DFT results

When Bi₂ScAlO₆ (bismuth scandium aluminum oxide) in R3, #146 is calculated with PBEsol, the volume is 12.2 Å³/atom.
When Lu2Zn17 in R-3m (+0.8% biaxial strain in the (0001) plane) is calculated with PBEsol, the volume is 15.1 Å³/atom. Experiment gives unstrained Lu2Zn17 (R-3m) a volume of 15.85 Å³/atom (diffraction).
When bcc Au is calculated with PBEsol, the volume is 17.3 Å³/atom. Experiment gives Au (Fm-3m) a volume of 16.96 Å³/atom (diffraction).
We ran MACE-MPA-0 (machine-learned potential) on Ba₂NbSnO₆ (barium niobium tin oxide) in P4/mmm, #123 and found that its volume is 14.8 Å³/atom.
When rutile GeO2 in P42/mnm (+2% biaxial strain in the (001) plane) is calculated with PET-OMat-S (machine-learned potential), the volume is 10.0 Å³/atom. In experiments on unstrained GeO2 (P42/mnm), the volume is 9.21 Å³/atom (diffraction).
When ZnSnN₂ (zinc tin nitride) in R3m, #160 ((11-20) biaxial strain, ε = +1.5%) is calculated with SevenNet-0 (machine-learned potential), the volume is 14.3 Å³/atom.
We ran PET-OMat-S (machine-learned potential) on intermetallic Fe₄CoNi₂ in R-3m, #166 and found that its volume is 11.4 Å³/atom.
When In2GaAs3 in I-4m2 (-1.2% biaxial strain in the (001) plane) is calculated with PBEsol, the volume is 26.0 Å³/atom.